How well do first-principles methods describe RbLiO (Pnma)?

Volume. Measurements give 17.11 Å³/atom (diffraction). Calculations give 17.76 Å³/atom with GGA-PBE, 16.85 Å³/atom with optB86b-vdW, 16.64 Å³/atom with GGA-PBEsol, 16.86 Å³/atom with r²SCAN, 16.49 Å³/atom with r2SCAN+rVV10, 17.86 Å³/atom with MACE-MPA-0 (machine-learned potential), 17.05 Å³/atom with HSE, 16.86 Å³/atom with r2SCAN+U, 16.97 Å³/atom with rev-vdW-DF2 and 18.01 Å³/atom with SevenNet-0 (machine-learned potential).